| crystal | symmetry | case | method | remark | result | measured |
|---|---|---|---|---|---|---|
| CuAlCr4S8 | F-43m | at 3 GPa | PBE | - | net magnetic moment μ 0.85 μB/atom | - |
| tetragonal BaO2 | - | (100) biaxial strain, ε = +1.6% | PBE+D3(BJ) | without LO-TO splitting | top zone-centre optical mode 872 cm^-1 | unstrained BaO2 (I4/mmm): highest zone-centre phonon = 843 cm⁻¹ (powder, Raman) |
| SnSb2Se2Te2 | - | nanosheet, uniaxially strained by +0.8% along a shortest lattice vector | r2SCAN | - | strain energy Es 0.332 meV/atom; uniaxial stress (tension positive) 0.631 N/m | - |
| orthorhombic CoNd2O4 | Fmmm, orthorhombic | - | r2SCAN | not the ground state | maximum local spin moment 2.911 Bohr magnetons | - |
| tetragonal SnNbPb2O6 | P4/mmm, tetragonal | - | PBE | - | D(E) averaged from about 0.2 eV below to about 0.2 eV above EF 0.357 states/eV per atom | - |
| K2TeBrF6 | Fm-3m | at 4 GPa | r2SCAN | - | cell parameter a 9.321 Å; density 3.279 g cm⁻³; mean distance to the closest neighbouring atom 2.323 Å; d_min(K–first shell) 3.313 Å; longest K–neighbour distance in the first coordination sphere 3.313 Å; (V − V0)/V0 -14.26 % | - |
| Al2O2Se | I4/mmm | - | r²SCAN+rVV10 | - | D(E) averaged from about 0.2 eV below to about 0.2 eV above EF 0.129 states/eV per atom | - |
| tetragonal HfO2 | P4_2/nmc, tetragonal | (001) biaxial strain, ε = -3.6% | GW (G0W0 from LDA) | - | calculated lowest direct band-gap energy E_dir 6.563 eV | unstrained HfO2 (phase not stated): smallest direct gap = 5.9 eV |
| tetragonal Ta2S5 | I4/mmm, tetragonal | - | PBE | - | volume 34.5 Å³ per atom | - |
| tetragonal In2PAs | P-4m2, tetragonal | - | LDA | - | frequency of the lowest Γ-point optical mode (negative values denote imaginary frequencies) 56.47 cm^-1 | - |
| rhombohedral PbSb2S2Te2 | R-3m, rhombohedral | - | r²SCAN+rVV10+SOC | doubtful: the gap is so narrow that the bands may be crossed or inverted | calculated electronic band gap 0.04 eV | - |
| MnPtAs | F-43m | spins alternating (001) planes | PBEsol | - | net magnetic moment μ 0.00 μB/atom | - |